DFT results

According to HISS, MoKPO5Cl (100) (P4/nmm) (d_slab = 6.4 Å) has a net magnetic moment of 0.11 μB/atom.

According to mBEEF, holmium nickel borocarbide (HoNi2B2C) (I4/mmm) has a net magnetic moment of 0.65 μB/atom. When HoNi2B2C (I4/mmm) is measured, the saturation moment per atom is 1.667 μB (single crystal, in a saturating field, 2 K, SQUID magnetisation).

According to PBEsol+SOC, NiBa2N2 (I4/mmm) has a net magnetic moment of 0.39 μB/atom.

At the r2SCAN level, ZnNi4 (110) (I4/m) (d_slab = 11.7 Å) shows a net magnetic moment of 0.45 μB/atom.

According to PBEsol, Au3CuNi5 (Imm2) has a net magnetic moment of 0.21 μB/atom.

According to PBEsol, α-manganese dioxide (110) (d_slab = 13.7 Å) (remark: not the ground state) has a net magnetic moment of 1.00 μB/atom.

According to r2SCAN, Zn7Ti5Sc (R3m) (remark: doubtful) has a net magnetic moment of 0.29 μB/atom.

According to PBEsol, Co4RhRu2 (Cm) has a net magnetic moment of 0.81 μB/atom.

According to PBEsol+SOC, Pd2Cr3V3 (R32) has a net magnetic moment of 0.27 μB/atom.

At the LDA level, Os2PuSi2 (I4/mmm) shows a net magnetic moment of 0.98 μB/atom.

At the mBEEF level, ZnIrMnTi (110) (F-43m) (d_slab = 6.3 Å) (remark: doubtful) shows a net magnetic moment of 0.77 μB/atom.

At the HISS level, PtCo2Fe (100) (I-4m2) (d_slab = 5.4 Å) shows a net magnetic moment of 1.94 μB/atom.

According to SOGGA, Al3CuCo2 (110) (P4/mmm) (d_slab = 10.0 Å) has a net magnetic moment of 0.12 μB/atom.

According to LDA, a (101) slab of chromium mononitride (CrN) (I4/m) (d_slab = 8.5 Å) has a net magnetic moment of 0.38 μB/atom.

At the r2SCAN level, USbBi (P4/nmm) (remark: doubtful: the cells may be in different spin or electronic states, so their differences needn't come from the stated change) shows a net magnetic moment of 0.70 μB/atom.

According to LDA, corundum-type vanadium trioxide has a net magnetic moment of 0.45 μB/atom.

According to TM, Ga2Au3AgTi2 (P4mm) has a net magnetic moment of 0.23 μB/atom.

At the r2SCAN level, Fe6MnGe6 (P6/mmm) shows a net magnetic moment of 1.31 μB/atom.

At the PBEsol level, NiCoFe2 (11-20) (R3m) (d_slab = 4.9 Å) shows a net magnetic moment of 1.98 μB/atom.

According to BLYP, the (100) surface of Ir2Co (C2/m) (14.0 Å film) has a net magnetic moment of 0.64 μB/atom.

At the HSE06 level, a (11-20) slab of rubidium hexafluororuthenate(V) (RbRuF6) (R-3m) (d_slab = 11.7 Å) shows a net magnetic moment of 0.38 μB/atom.

According to HSE06, NiPdCo2 (P-6m2) has a net magnetic moment of 1.24 μB/atom.

According to r2SCAN+D3(BJ), In5Ti4Sc (P4/mmm) (remark: doubtful) has a net magnetic moment of 0.14 μB/atom.

According to r2SCAN, PdCo3Fe4 (100) (I4/mmm) (d_slab = 3.8 Å) has a net magnetic moment of 2.29 μB/atom.